First-principles data

When Zn substituting for Al (Zn$_{\mathrm{Al}}$) (site 1 of 2) in Ga$_2$AlP$_3$ [P3m1] (1 of 8 replaced) is calculated with DFT-LDA, the calculated largest gap near E$_F$ is 1.391 eV and the calculated E$_{gap}$ (HOMO-LUMO) is 0.000 eV.

We ran DFT (PBEsol) on the (001) surface plane of SrMoF$_6$ [Fm$\bar{3}$m] (slab thickness = 13.0 Å) and found that its workfunction is 4.64 eV.

We ran HSE06 hybrid DFT on the (0001) surface plane of V$_4$Mo$_3$ [R$\bar{3}$m] (slab thickness = 12.4 Å) and found that its calculated bandgap is 0.00 eV.

We ran r²SCAN+SOC on the (11-20) surface of BaSbAs [P3m1] (9.6 Å film) and found that its calculated bandgap is 0.00 eV.

We ran DFT (PBEsol) on Pt substituting for Pd (next to 10 Pd and 2 V) in VPd8 [I4/mmm] (1 in 24) and found that its ΔE$_{sub}$ is -0.21 eV.

When N substituting for S (N$_{\mathrm{S}}$) (site 2 of 3) in ordered Sn$_{0.5}$Ge$_{0.5}$S$_{0.375}$Se$_{0.625}$ [Pm] (1 of 6 replaced) is calculated with DFT-LDA (remark: doubtful: it includes the strain energy of another functional's geometry), the ΔE$_{sub}$ is 1.87 eV.

We ran DFT (PBEsol) on a neutral Sb monovacancy (V$_{\mathrm{Sb}}$) (site 4 of 5) in In$_7$P$_2$Sb$_5$ [P1] (28 atoms/cell) and found that its calculated E$_{gap}$ (HOMO-LUMO) is 0.000 eV.

When Ba3Au2In7 [R-3m] is calculated with HSE06 hybrid DFT, the calculated bandgap is 0.00 eV.

We ran HSE06 hybrid DFT on a two-dimensional crystal of germanium monoxide (GeO) [Pmn2$_1$] (layer count 2) and found that its E$_{vac}$ − E$_{VBM}$ is 5.69 eV.

When Ca substituting for In (site 1 of 2) in gamma-InSe [R3m] (1 in 14) is calculated with rVV10, the calculated E$_{gap}$ (HOMO-LUMO) is 0.000 eV.

We ran mBEEF on Ca$_3$PBr$_2$Cl [P4/mmm] and found that its hole effective mass m$_h$* harmonically averaged over directions is 0.554 mₑ and its mixing energy relative to Ca$_3$PBr$_3$ and Ca$_3$PCl$_3$ in the Pm$\bar{3}$m structure is 6.223 meV atom⁻¹.

We ran r2SCAN meta-GGA on Pd$_5$Al$_6$ [C2/m] and found that its atomic volume is 14.9 Å3/atom.

We ran HISS on W$_2$Al$_5$ [P4/mbm] and found that its near-Fermi-level density of states (DOS, window half-width ≈ 0.4 eV) is 0.325 states/eV per atom.

We ran DFT (PBEsol) on a neutral C interstitial in NdFe4P12 [Im-3] (34-atom cell) and found that its near-Fermi-level density of states (DOS, window half-width ≈ 0.4 eV) is 0.339 states/eV per atom, its spin polarization ratio near the Fermi energy is 81.03 %, its net μ$_{spin}$ per cell is 6.006 μB and its largest atomic spin magnetic moment is 2.938 μB.

When Nb substituting for Te (Nb$_{\mathrm{Te}}$) in tellurium trioxide (TeO$_3$) [P6$_3$22] (1 of 12 replaced) is calculated with mBEEF (remark: doubtful: it includes the strain energy of another functional's geometry), the ΔE$_{sub}$ is -5.07 eV.

We ran rVV10 on a two-dimensional crystal of GeBiGaTe$_4$ [C2/m] (layer count 2) and found that its E$_{vac}$ − E$_{VBM}$ is 5.04 eV.

When the (110) surface plane of LiSb$_3$O$_4$Cl$_2$ [Amm2] (slab thickness = 5.6 Å) is calculated with HSE06 hybrid DFT (remark: doubtful: the cell's symmetry or starting geometry may have kept it from a lower structure), the conduction band minimum below the vacuum level is 2.68 eV.

When Mg$_6$Zn$_2$S$_3$O$_2$SeTe$_2$ [Pmm2] is calculated with HSE06 hybrid DFT, the calculated bandgap is 0.62 eV.

We ran HSE06 hybrid DFT on a (010) film of Pd8AgZn2 (about 10 Å thick (on the ordered crystal's own axes), with Au for the outermost Pd) and found that its workfunction is 4.94 eV.

When the (11$\bar{2}$0) surface plane of La$_2$PTe [R3m] (slab thickness = 4.2 Å) is calculated with r²SCAN+SOC (remark: doubtful: it includes the strain energy of another functional's geometry), the surface energy σ is 0.87 J/m2.

When Au substituting for Cu (Au$_{\mathrm{Cu}}$) in PtAgCu$_2$ [I4/mmm] (1 of 16 replaced) is calculated with HSE06 hybrid DFT, the near-Fermi-level density of states (DOS, window half-width ≈ 0.4 eV) is 0.215 states/eV per atom.

When ordered Cd$_{0.8}$Mg$_{0.2}$S$_{0.6}$Te$_{0.2}$Se$_{0.2}$ [Cm] is calculated with DFT (PBEsol), the formation energy is -0.66 eV atom⁻¹.

We ran DFT (PBEsol) on cerium disulfide (CeS$_2$) [Fm$\bar{3}$m] and found that its atomic volume is 22.5 Å3/atom. As measured, CeS2 (Pnma) has a volume of 22.42 Å³/atom (diffraction).

We ran HSE06 hybrid DFT on the (110) surface plane of CsCl-type cesium hydride [Pm$\bar{3}$m] (slab thickness = 13.1 Å) and found that its E$_{vac}$ − E$_{VBM}$ is 3.43 eV.

We ran r2SCAN meta-GGA on the (10$\bar{1}$0) surface plane of ScAgGe [P$\bar{6}$2m] (slab thickness = 19.7 Å) and found that its workfunction is 3.77 eV.

We ran HSE06 hybrid DFT on La$_4$Pt$_3$Cu [Pmm2] and found that its near-Fermi-level density of states (DOS, window half-width ≈ 0.4 eV) is 0.679 states/eV per atom.

When the (100) surface plane of LuCo$_2$Ge$_2$ [I4/mmm] (slab thickness = 5.8 Å) is calculated with HSE06 hybrid DFT, the calculated bandgap is 0.00 eV.

We ran DFT (PBEsol) on the (010) surface plane of LiSnBr$_3$ [P2$_1$/m] (slab thickness = 8.6 Å) and found that its calculated smallest direct gap is 2.975 eV.

When a neutral Pd-on-Au antisite (next to 4 Au and 8 Pd) in Pd3Au4 [Immm] (35-atom cell, Au-rich) is calculated with rev-vdW-DF2 (remark: doubtful: it includes the strain energy of another functional's geometry), the formation enthalpy is 0.41 eV.

We ran HSE06+D3(BJ) on a two-dimensional crystal of IrSnS$_4$ [P2/m] (layer count 2) and found that its calculated smallest direct gap is 1.356 eV.

When Cl substituting for Te (Cl$_{\mathrm{Te}}$) in Sr$_2$TeI$_2$ [P$\bar{3}$m1] (1 of 7 replaced) is calculated with HSE06+D3(BJ) (remark: doubtful: it includes the strain energy of another functional's geometry), the ΔE$_{sub}$ is 0.68 eV.

When MgHfZrPd [P4mm] is calculated with HSE06 hybrid DFT, the near-Fermi-level density of states (DOS, window half-width ≈ 0.4 eV) is 0.453 states/eV per atom.